Simulation summary

MnBiTe3 [C2/m, No. 12]; r2SCAN+rVV10; magnetic moment per atom: 0.0 μ_B/atom
silver antimony selenide [P3m1, No. 156]; GW (G0W0@PBE); computed band gap: 0.7 eV [experimental value: AgSbSe2 (Fm-3m): band gap 0.58 eV (298 K)]
Cu4SnSiO8 [P2/m, No. 10], +3% biaxial strain parallel to (001); DFT-LDA (remark: doubtful: the average over energy may be far from the value at the Fermi level itself, and can even change the other way); density of electronic states g(E) within roughly 0.4 eV on either side of the Fermi level: 0.579 states/eV per atom
manganese(II) chloride [C2/m, No. 12], -1% biaxial strain parallel to (001); rev-vdW-DF2 (remark: doubtful); conduction-band effective mass: 2.18 m_0
Y2GeSiO7 [Cm, No. 8]; PBE0@PBE; computed lowest direct bandgap: 7.128 eV
SrZrPd4Ga4 [P4mm, No. 99], -4.5% biaxial strain parallel to (001); PET-OMat-S (machine-learned potential); total energy per atom referenced to zero strain: 7.647 meV atom⁻¹; average of the two in-plane principal stresses (tension taken as positive): -1.618 GPa
CdZnTe2 [P3m1, No. 156]; DFT (PBE); reciprocal of the direction-averaged inverse hole effective mass: 0.206 m_0
HfTi2V2N5 [R3m, No. 160], -1.6% biaxial strain parallel to (0001); GFN1-xTB (tight binding) (remark: doubtful: it relaxed to a cell whose proportions differ from the given one's by over 8%); atomic volume: 9 Å³ per atom
SrCr2Ga2 [F222]; DFT (PBE); highest spin magnetic moment among all atomic sites: 3.200 μB
LiBaLuTeO6 [F-43m], on the lattice of LiBaPrTeO6; DFT (PBE); average distance from each atom to its closest neighbor: 2.134 angstrom; ⟨d⟩ from the Lu site to its 12 NNs: 2.841 angstrom
rutile titanium dioxide, +3.6% biaxial strain parallel to (001); GW (G0W0@PBE); computed lowest direct bandgap: 3.283 eV [experimental value: unstrained TiO2 (rutile, P42/mnm): smallest direct gap 3.2 eV]
CsAgMoS4 [F-43m, No. 216]; r2SCAN meta-GGA; conduction-band effective mass: 1.46 m_0
GaVS4 [Cmmm, No. 65]; DFT (PBE) (remark: doubtful); density of electronic states g(E) within roughly 0.2 eV on either side of the Fermi level: 0.377 states/eV per atom
GaAl2N3 [Cm, No. 8], Cm atomic arrangement with 44% mixed pairs; DFT (PBEsol); computed band gap: 3.1 eV [experimental value: GaAl2N3 (alloy, P63mc): band gap 4.87 eV (film, optical transmittance and reflectance)]
Mg4As2BrCl [P2/m, No. 10]; r2SCAN meta-GGA (remark: doubtful); conduction-band effective mass: 0.32 m_0
boron nitride [P-6m2, No. 187], +1% biaxial strain parallel to (0001); DFT-LDA; atomic volume: 9 Å³ per atom [experimental value: unstrained BN (F-43m): volume 5.91 Å³/atom (diffraction)]
MgZnO2 [Pmn21, No. 31], +1% biaxial strain parallel to (001); rigid-ion Morse (force field); atomic volume: 12 Å³ per atom
La2FeAlO6 [P4/mmm, No. 123], at 10 GPa; r2SCAN meta-GGA; density of electronic states g(E) within roughly 0.2 eV on either side of the Fermi level: 0.231 states/eV per atom; spin polarization around the Fermi energy: -53.14 %
PdAuSn8 [C222], +0.8% biaxial strain in the (010) plane; rSCAN; density of electronic states g(E) within roughly 0.2 eV on either side of the Fermi level: 0.362 states/eV per atom; average of the two in-plane principal stresses (tension taken as positive): 0.762 GPa
Li6O2ClBr [P4/mmm, No. 123], uniaxial strain ε = +3.6% along [001]; PBEsol+D3(BJ); frequency of the lowest Γ-point optical mode (negative values denote imaginary frequencies): 121.2 cm-1
LaBiV2O8 [I-4m2]; DFT (PBEsol); formation energy per atom: -2.6 eV/atom
TiReS4, nanosheet; rSCAN; computed band gap: 0.0 eV
cubic tungsten trioxide, +2% biaxial strain parallel to (001); DFT (PBE); total energy per atom referenced to zero strain: 20.09 meV atom⁻¹; average of the two in-plane principal stresses (tension taken as positive): 11.57 GPa
Mg2TiSiO6 [R3, No. 146], uniaxial strain ε = +2.4% along [11-20]; DFT (PBE); computed band gap: 3.4 eV
tantalum nitride [P63mc, No. 186]; r2SCAN meta-GGA; bulk modulus B0: 264 GPa [experimental value: TaN (phase not stated): bulk modulus 288 GPa]
Ag6InAu [P4/mmm, No. 123]; DFT (PBEsol); ρ: 11.57 g/cm³; average distance from each atom to its closest neighbor: 2.871 angstrom; lattice parameter a: 4.135 angstrom; cell parameter along the c axis: 8.051 angstrom; ⟨d⟩ from the Au site to its 12 NNs: 2.880 angstrom
ZrMo3N4 [P-3m1, No. 164], at 3 GPa; DFT (PBEsol); atomic volume: 10 Å³ per atom
Cu4SiCO6 [C2, No. 5]; LAK; computed band gap: 1.7 eV
WNb5 [P2/m, No. 10]; MACE-MPA-0 (machine-learned potential); frequency of the lowest Γ-point optical mode (negative values denote imaginary frequencies): 88.56 cm-1
Zr3CN2 [Immm, No. 71], +2% [001] uniaxial strain, lateral dimensions fixed; DFT-LDA; computed band gap: 0.0 eV
full-Heusler FeCo2In; r2SCAN meta-GGA (remark: doubtful); density of electronic states g(E) within roughly 0.2 eV on either side of the Fermi level: 0.537 states/eV per atom; spin polarization around the Fermi energy: -37.76 %
2H-tungsten diselenide [P63/mmc, No. 194], -2% biaxial strain parallel to (0001); PBE+D3(BJ); total energy per atom referenced to zero strain: 12.54 meV atom⁻¹; average of the two in-plane principal stresses (tension taken as positive): -5.086 GPa